Computed values

GW (G0W0 from r2SCAN) gives ordered Mg$_{0.5}$Zn$_{0.5}$Se (space group Pmma) a calculated E$_{gap}$ of 3.04 eV. hybrid DFT (HSE06) predicts that cadmium diarsenide (space group I4$_1$22) has a calculated E$_{gap}$ of 0.95 eV. In experiments on it, the band gap is 1.0 eV (approximate value, crystalline). PBEsol+D3 gives Al$_4$AsBi$_3$ (space group P-43m) a calculated E$_{gap}$ of 0.00 eV. DD-RSH-CAM gives Tl2FBr (space group R-3m) (on the lattice of Cs2FBr) a calculated E$_{gap}$ of 4.33 eV. HISS gives mazorite (Ba$_3$P$_2$O$_8$) (shear strain of +6.75% between the [1-100] and [11-20] directions) a calculated E$_{gap}$ of 7.87 eV. r2SCAN+rVV10 predicts that Cu9Sn2Rh (space group Immm) has a calculated E$_{gap}$ of 0.00 eV. TPSS predicts that TiHfGaAl (space group Pmmm) has a calculated E$_{gap}$ of 0.00 eV. HISS gives niobium arsenide (space group I4$_1$md) a calculated E$_{gap}$ of 0.00 eV. In the lab, NbAs (I41md) shows a band gap of 0 eV (metallic, no gap). DFT (r2SCAN) predicts that V$_2$Ag$_3$ (space group I4/mmm) has a calculated E$_{gap}$ of 0.00 eV. hybrid DFT (HSE06) gives HfZn (space group P4/mmm) a calculated E$_{gap}$ of 0.00 eV. hybrid DFT (HSE06) gives Cs$_2$SrMnI$_5$Br (space group I4mm) a calculated E$_{gap}$ of 3.79 eV. hybrid DFT (HSE06) predicts that IrGaGe (space group F-43m) has a calculated E$_{gap}$ of 0.00 eV. MS2 predicts that magnesium cyanamide (space group R-3m) has a calculated E$_{gap}$ of 4.16 eV. HISS predicts that TiIr$_2$ (space group Cmmm) has a calculated E$_{gap}$ of 0.00 eV. HSE06+D3(BJ) predicts that PdPtSn$_2$S$_8$ (space group P-1) ((100) biaxial strain, ε = +2.4%) has a calculated E$_{gap}$ of 0.90 eV. hybrid DFT (HSE06) gives InBiS$_2$ (space group R-3m) a calculated E$_{gap}$ of 0.21 eV. DD-r2SCANH predicts that BaOCl (space group C2/m) has a calculated E$_{gap}$ of 6.23 eV. SCAN0 gives LaAlTe$_2$ (space group Pm) (-3.6% strain along [001], no Poisson relaxation) a calculated E$_{gap}$ of 1.46 eV. hybrid DFT (HSE06) predicts that AgAl (space group P4/nmm) has a calculated E$_{gap}$ of 0.00 eV. DFT (PBEsol) predicts that Ga2BAs2Sb (space group Imm2) has a calculated E$_{gap}$ of 0.58 eV. DFT (LDA) gives CrIrTe (space group Cmcm) (+3.6% shear strain between [010] and [001]) a calculated E$_{gap}$ of 0.00 eV. DFT (PBEsol) predicts that BeZn4SeTe4 (space group Imm2) (-1.5% biaxial strain in the (001) plane) has a calculated E$_{gap}$ of 1.32 eV. hybrid DFT (HSE06) predicts that Cu$_3$AuSn$_2$ (space group P-3m1) has a calculated E$_{gap}$ of 0.00 eV. DFT (r2SCAN) predicts that GaAlAsSb (space group R3m) (shear strain of +1.5% between the [11-20] and [0001] directions) (remark: doubtful: the gap is so narrow that the bands may be crossed or inverted) has a calculated E$_{gap}$ of 0.08 eV.